Simulation summary

With r2SCAN meta-GGA, we obtain for PdCo$_3$SiGe$_3$ (space group #8) (under biaxial strain of -1.6% in the (100) plane) a unit cell dimension a of 11.84 Å, a unit cell dimension b of 3.532 Å, a lattice parameter c of 5.344 Å, a density of 8.268 g/cm3, an average nearest-neighbor distance of 2.309 Å and a minimum first-shell distance around Co of 2.211 Å.
Calculations on Te$_2$Se (space group #160) (external pressure of 1.5 GPa) with HSE06+D3 yield a unit cell dimension a of 3.993 Å, a lattice parameter c of 18.86 Å, a density of 6.393 g/cm3, an average nearest-neighbor distance of 2.857 Å, a minimum first-shell distance around Se of 2.804 Å and a d$_{max}$ from Se to its first coordination shell of 2.804 Å.
With r2SCAN meta-GGA, we obtain for TiMnO$_4$ (space group #14) (under biaxial strain of +1% in the (001) plane) a unit cell dimension a of 5.416 Å, a unit cell dimension b of 4.554 Å, a lattice parameter c of 5.325 Å, a density of 4.633 g/cm3, an average nearest-neighbor distance of 1.896 Å and a minimum first-shell distance around Mn of 1.881 Å.
Calculations on Te (space group #152) with HSE06 hybrid DFT yield a unit cell dimension a of 4.657 Å, a lattice parameter c of 5.799 Å, a density of 5.837 g/cm3, an average nearest-neighbor distance of 2.794 Å, a minimum first-shell distance around Te of 2.794 Å and a d$_{max}$ from Te to its first coordination shell of 2.794 Å. In the lab, it shows a = 4.457, c = 5.927 Å (trigonal (A8)) and a density of 6.2316 g/cm³ (trigonal, 300 K, X-ray density).
Calculations on Ge$_{13}$SiC$_2$ (space group #8) (-1% strain applied along the [001] axis) with r2SCAN meta-GGA yield a unit cell dimension a of 25.73 Å, a unit cell dimension b of 3.823 Å, a lattice parameter c of 6.528 Å, a density of 5.320 g/cm3, an average nearest-neighbor distance of 2.234 Å and a minimum first-shell distance around Si of 2.333 Å.
Calculations on Zr$_3$W$_3$C$_5$ (space group #8) (under biaxial strain of -1% in the (001) plane) with r2SCAN meta-GGA yield a unit cell dimension a of 5.470 Å, a unit cell dimension b of 9.458 Å, a lattice parameter c of 5.580 Å, a density of 10.79 g/cm3, an average nearest-neighbor distance of 2.121 Å and a minimum first-shell distance around C of 2.045 Å.
Calculations on Ge$_4$SSeSn$_4$Te$_6$ (space group #6) with HSE06 hybrid DFT yield a unit cell dimension a of 7.344 Å, a unit cell dimension b of 4.242 Å, a lattice parameter c of 14.85 Å, a density of 5.972 g/cm3, an average nearest-neighbor distance of 2.850 Å and a β angle of the conventional unit cell of 99.43 deg.
With HSE06 hybrid DFT, we obtain for Ba$_2$Cu$_2$Cd$_2$Te$_5$ (space group #1) a unit cell dimension a of 7.893 Å, a unit cell dimension b of 9.189 Å, a lattice parameter c of 11.12 Å, a density of 5.921 g/cm3, an average nearest-neighbor distance of 2.823 Å and a minimum first-shell distance around Cd of 2.779 Å.
With DFT (PBEsol), we obtain for Co$_2$Pt$_2$PdNi (space group #99) a unit cell dimension a of 2.659 Å, a lattice parameter c of 10.88 Å, a density of 14.54 g/cm3, an average nearest-neighbor distance of 2.601 Å, a minimum first-shell distance around Pd of 2.591 Å and a d$_{max}$ from Pd to its first coordination shell of 2.659 Å.
Calculations on TiAlCu$_3$ (space group #160) (R3m configuration, 57% heteroatomic pairs) with r2SCAN meta-GGA yield a unit cell dimension a of 4.211 Å, a lattice parameter c of 12.86 Å, a density of 6.699 g/cm3 and an average nearest-neighbor distance of 2.488 Å.
With r2SCAN+D3(BJ), we obtain for C$_4$HN$_5$ (space group #14) (+1% strain applied along the [100] axis) a unit cell dimension a of 6.041 Å, a unit cell dimension b of 10.85 Å, a lattice parameter c of 7.510 Å, a density of 1.611 g/cm3, an average nearest-neighbor distance of 1.196 Å and a minimum first-shell distance around H of 1.023 Å. Experimentally, C4HN5 (P21/c) has a = 6.016, b = 11.217, c = 7.562 Å (single crystal, 200 K, single-crystal X-ray diffraction, on the paper's own axes).
Calculations on Cs$_2$K$_2$HgSb$_2$ (space group #166) with DFT (PBEsol) yield a unit cell dimension a of 6.105 Å, a lattice parameter c of 31.59 Å, a density of 3.850 g/cm3 and an average nearest-neighbor distance of 3.276 Å.
Calculations on Ga$_8$N$_2$AsP$_3$Sb$_2$ (space group #5) with r2SCAN meta-GGA yield a unit cell dimension a of 7.693 Å, a unit cell dimension b of 10.56 Å, a lattice parameter c of 7.697 Å, a density of 5.296 g/cm3, an average nearest-neighbor distance of 2.175 Å and a β angle of the conventional unit cell of 90.01 deg.
With HSE06 hybrid DFT, we obtain for Li$_7$TaO$_6$ (space group #146) a unit cell dimension a of 5.517 Å, a lattice parameter c of 14.57 Å, a density of 4.222 g/cm3, an average nearest-neighbor distance of 1.917 Å, a minimum first-shell distance around Ta of 1.980 Å and a d$_{max}$ from Ta to its first coordination shell of 2.024 Å.
Calculations on ReSnTeS$_2$Se (space group #8) (under biaxial strain of -3% in the (010) plane) with r2SCAN meta-GGA yield a unit cell dimension a of 12.11 Å, a unit cell dimension b of 7.135 Å, a lattice parameter c of 8.861 Å, a density of 6.752 g/cm3, an average nearest-neighbor distance of 2.468 Å and a minimum first-shell distance around S of 2.331 Å.
With r2SCAN meta-GGA, we obtain for MnRu$_4$Pb$_3$ (space group #139) (under biaxial strain of +1.6% in the (001) plane) a unit cell dimension a of 4.661 Å, a lattice parameter c of 12.73 Å, a density of 12.98 g/cm3, an average nearest-neighbor distance of 2.790 Å, a minimum first-shell distance around Mn of 2.806 Å and a d$_{max}$ from Mn to its first coordination shell of 2.806 Å.
With DFT (PBEsol), we obtain for Pd$_8$Ni$_3$Pt (space group #1) (-0.8% strain applied along the [100] axis) a unit cell dimension a of 5.175 Å, a unit cell dimension b of 5.401 Å, a lattice parameter c of 6.904 Å, a density of 12.32 g/cm3, an average nearest-neighbor distance of 2.595 Å and a minimum first-shell distance around Pt of 2.574 Å.
With r2SCAN meta-GGA, we obtain for TaGeSb (space group #129) a unit cell dimension a of 3.743 Å, a lattice parameter c of 8.170 Å, a density of 10.89 g/cm3 and an average nearest-neighbor distance of 2.759 Å.
Calculations on MnNi6Zn (space group P-6m2) (-1.2% uniaxial strain along [1-100]) with r2SCAN meta-GGA yield a unit cell dimension a of 4.996 Å, a lattice parameter c of 4.083 Å, a density of 8.815 g/cm3, an average nearest-neighbor distance of 2.468 Å, a minimum first-shell distance around Ni of 2.445 Å and a d$_{max}$ from Ni to its first coordination shell of 2.595 Å.
With r2SCAN meta-GGA, we obtain for IrB$_2$ (space group #59) (external pressure of 15 GPa) a unit cell dimension a of 3.078 Å, a unit cell dimension b of 4.475 Å, a lattice parameter c of 3.978 Å, a density of 12.96 g/cm3, an average nearest-neighbor distance of 1.899 Å and a minimum first-shell distance around Ir of 2.132 Å.
Calculations on Eu$_2$Rh$_2$Al$_8$SiGe$_3$ (space group #107) (external pressure of 8 GPa) with DFT (PBEsol) yield a unit cell dimension a of 5.757 Å, a lattice parameter c of 16.21 Å, a density of 6.006 g/cm3, an average nearest-neighbor distance of 2.503 Å, a minimum first-shell distance around Si of 2.317 Å and a d$_{max}$ from Si to its first coordination shell of 2.516 Å.
With r2SCAN+rVV10, we obtain for ReTe$_2$Cl$_{12}$ (space group #2) (-1.2% strain applied along the [001] axis) a unit cell dimension a of 6.471 Å, a unit cell dimension b of 6.903 Å, a lattice parameter c of 10.43 Å, a density of 3.609 g/cm3, an average nearest-neighbor distance of 2.344 Å and a minimum first-shell distance around Re of 2.356 Å.
With r2SCAN+rVV10, we obtain for CSe$_2$ (space group #205) (external pressure of 2 GPa) a unit cell dimension a of 6.714 Å, a density of 3.730 g/cm3, an average nearest-neighbor distance of 1.689 Å, a minimum first-shell distance around C of 1.689 Å, a d$_{max}$ from C to its first coordination shell of 1.689 Å and a volumetric strain of -14.07 %.
Calculations on RuCo$_5$Cu$_2$ (space group #187) with DFT (PBEsol) yield a unit cell dimension a of 2.507 Å, a lattice parameter c of 16.33 Å, a density of 9.770 g/cm3 and an average nearest-neighbor distance of 2.447 Å.
With DFT (PBEsol), we obtain for CoPdNi (space group Imm2) a unit cell dimension a of 2.590 Å, a unit cell dimension b of 3.539 Å, a lattice parameter c of 7.800 Å, a density of 10.41 g/cm3 and an average nearest-neighbor distance of 2.503 Å.
With r2SCAN meta-GGA, we obtain for TiSiGe (space group #38) (under biaxial strain of -1.5% in the (010) plane) a unit cell dimension a of 3.560 Å, a unit cell dimension b of 3.623 Å, a lattice parameter c of 13.78 Å, a density of 5.553 g/cm3, an average nearest-neighbor distance of 2.530 Å and a minimum first-shell distance around Ge of 2.440 Å.
With HSE06 hybrid DFT, we obtain for Pb$_2$CdSn$_2$S$_5$ (space group #166) a unit cell dimension a of 4.109 Å, a lattice parameter c of 50.11 Å, a density of 6.284 g/cm3, an average nearest-neighbor distance of 2.885 Å, a minimum first-shell distance around Sn of 2.900 Å and a d$_{max}$ from Sn to its first coordination shell of 2.906 Å.
Calculations on NaC$_9$H$_7$O$_7$ (space group #2) (-0.5% strain applied along the [001] axis) with r2SCAN meta-GGA (remark: doubtful: two programs disagree under PBEsol) yield a unit cell dimension a of 7.084 Å, a unit cell dimension b of 7.083 Å and a d$_{max}$ from O to its first coordination shell of 1.475 Å. When NaC9H7O7 (P-1) is measured, a = 7.053, b = 7.124, c = 10.566 Å (single crystal, 296 K, single-crystal X-ray diffraction, on the paper's own axes).
Calculations on Cu$_2$ZnGeSTe$_3$ (space group #38) with r2SCAN meta-GGA yield a unit cell dimension a of 8.362 Å, a unit cell dimension b of 8.262 Å, a lattice parameter c of 11.56 Å, a density of 5.656 g/cm3, an average nearest-neighbor distance of 2.406 Å and a minimum first-shell distance around S of 2.257 Å.
Calculations on Pd$_3$S (space group #63) (-3% strain applied along the [100] axis) with r2SCAN meta-GGA yield a unit cell dimension a of 7.138 Å, a unit cell dimension b of 5.403 Å, a lattice parameter c of 6.529 Å, a density of 9.267 g/cm3, an average nearest-neighbor distance of 2.325 Å and a minimum first-shell distance around S of 2.316 Å. Experiment gives unstrained Pd3S (Ama2) a density of 9.57 g/cm³ (single crystal, calculated from measured cell, X-ray).
Calculations on EuAgSeF (space group #129) with DFT (PBEsol) yield a unit cell dimension a of 4.055 Å, a lattice parameter c of 9.109 Å, a density of 7.933 g/cm3 and an average nearest-neighbor distance of 2.620 Å. In the lab, it shows a = 4.154 Å (powder, Rietveld refinement).
Calculations on KCu$_4$S$_3$ (space group #123) (under biaxial strain of +1% in the (001) plane) with r2SCAN meta-GGA yield a unit cell dimension a of 3.889 Å, a lattice parameter c of 9.214 Å, a density of 4.639 g/cm3, an average nearest-neighbor distance of 2.447 Å, a minimum first-shell distance around Cu of 2.298 Å and a d$_{max}$ from Cu to its first coordination shell of 2.931 Å. In experiments on unstrained KCu4S3 (P4/mmm), a = 3.899 Å. In experiments on unstrained KCu4S3 (tetragonal, P4/mmm), the density is 4.565 g/cm³ (X-ray density).